r²SCAN+rVV10 gives tetragonal carbon dioxide (CO<sub>2</sub>) (P4<sub>2</sub>/mnm) (remark: without LO-TO splitting) a highest optical phonon frequency at Γ of 2365 cm-1. Experimentally, CO2 (alpha-CO2 (cubic), Pa-3) has a highest zone-centre phonon of 2344 cm⁻¹ (film, 65 K, infrared transmission spectroscopy). MACE-MPA-0 (machine-learned potential) predicts that TiWAl6 (C2/m) has a volume per atom of 14.9 Å^3/atom. HSEsol gives trigonal hafnium tungstate (HfW<sub>2</sub>O<sub>8</sub>) (P-3m1) an electron effective mass m* of 0.79 mₑ. GGA-PBEsol gives trigonal Cd<sub>3</sub>BeMg<sub>2</sub>S<sub>6</sub> (P3m1) an electron effective mass m* of 0.21 mₑ. HISS predicts that Y2CoIr2Pd (C2/m) (remark: not the ground state) has a calculated VBM–CBM gap of 0.00 eV. GGA-PBEsol predicts that triclinic strontium carbide (SrC<sub>2</sub>) (P-1) (initial structure: P-1, variant 1) has a lattice parameter a of 4.091 Å, a lattice constant b of 4.096 Å, a lattice parameter c of 4.147 Å, a mass per unit volume of 3.319 g cm⁻³, an average nearest-neighbor distance ⟨d<sub>NN</sub>⟩ of 1.759 Å and a closest interatomic contact involving strontium of 2.755 Å. When SrC2 (I4/mmm) is measured, the density is 3.19 g/cm³ (pycnometry). PET-MAD-S 1.6 (machine-learned potential) predicts that trigonal TlAg<sub>2</sub>RbSe<sub>2</sub> (P-3m1) (P-3m1 atomic arrangement with 62% mixed pairs) has a formation energy from the elements of -0.57 eV atom⁻¹. HSE predicts that trigonal Sr<sub>2</sub>CN<sub>2</sub>Cl<sub>2</sub> (P-3m1) has a calculated VBM–CBM gap of 4.75 eV.